DFT results

Within HSE12, the IrRh2Al3 (1 1 0) surface [P4/mmm, tetragonal] (8.4 Å film) is found to have a theoretical band gap of 0.00 eV.
Within DFT-LDA, Pt7Ag4 [C2/m, monoclinic] is found to have a theoretical band gap of 0.00 eV.
the W2Pt3Pd (1 1 0) surface [Pmm2, orthorhombic] (9.0 Å film) was studied in r²SCAN+rVV10, where its theoretical band gap equals 0.00 eV.
Within HISS, the (100) surface of RhPd5 [Cmmm] (7.7 Å film) is found to have a theoretical band gap of 0.00 eV.
Within HSE, a (100) film of SrCuZnGe2 (about 9 Å thick (on the ordered crystal's own axes), with In for the outermost Zn) is found to have a theoretical band gap of 0.00 eV.
Within HSE, a (100) slab of EuZnSbF (about 8 Å thick, with Bi for the outermost Sb) (remark: doubtful) is found to have a theoretical band gap of 0.62 eV.
Within r²SCAN, the (100) surface of Ti2NbGe2 [P4/mbm] (13.6 Å film) is found to have a theoretical band gap of 0.00 eV.
Within optB88-vdW, a (100) film of BaPd2Sb2 (about 7 Å thick, with Ni for the outermost Pd) is found to have a theoretical band gap of 0.00 eV.
Within HSE, the La2Sc (10-10) surface [R32, rhombohedral] (3.6 Å film) is found to have a theoretical band gap of 0.00 eV.
the Rh4NiIn5 (1 1 0) surface [P4/mmm, tetragonal] (6.6 Å film) was studied in HSE, where its theoretical band gap equals 0.00 eV.
Within HSE, the ordered CdS0.2Se0.6Te0.2 (11-20) surface [R3m, rhombohedral] (4.3 Å film) is found to have a theoretical band gap of 2.79 eV.
Within GGA-PBEsol, the (100) surface of RhCoP [P4/nmm] (19.2 Å film) is found to have a theoretical band gap of 0.00 eV.
CaMg2CdSe4 [I4/mmm, tetragonal] was studied in GGA-PBEsol, where its theoretical band gap equals 1.12 eV.
Within GGA-PBEsol, the ordered TaW0.5Mo0.5 (1 1 0) surface [P4/mmm, tetragonal] (6.8 Å film) is found to have a theoretical band gap of 0.00 eV.
Ni4Au2Sn7 [C2/m, monoclinic] was studied in r²SCAN, where its theoretical band gap equals 0.00 eV.
Within GLLB-SC, an atomically thin sheet of BaSeS [Cmcm, orthorhombic] (1 layer) is found to have a theoretical band gap of 3.20 eV.
Within HSE12s, the MnPt3Cu (0 1 0) surface [Cmcm, orthorhombic] (9.2 Å film) (remark: not the ground state) is found to have a theoretical band gap of 0.00 eV.
Within WC, the BaHfSe3 (0 1 0) surface [Cmcm, orthorhombic] (10.7 Å film) is found to have a theoretical band gap of 0.37 eV.
the KLi2AsBr6 (11-20) surface [R-3, rhombohedral] (10.0 Å film) was studied in HSEsol, where its theoretical band gap equals 3.38 eV.
the AgF2 (1 0 1) surface [I4/mcm, tetragonal] (11.1 Å film) was studied in r²SCAN, where its theoretical band gap equals 0.00 eV. In experiments on bulk AgF2 (alpha-AgF2, Pbca), the band gap is 2.2 eV (ceramic, spectroscopic ellipsometry).
Cd2Si2SbAs3 [C2] was studied in HSE12, where its theoretical band gap equals 1.37 eV.
An atomically thin sheet of ZrTeS4 [P2/m, monoclinic] (1 layer) was studied in HISS+SOC, where its theoretical band gap equals 1.86 eV.
the La2CoAlO6 (11-20) surface [R-3, rhombohedral] (8.0 Å film) was studied in r²SCAN, where its theoretical band gap equals 1.09 eV.
Within GGA-PBEsol, Co3Pd2Ni3 [Pmmm, orthorhombic] is found to have a theoretical band gap of 0.00 eV.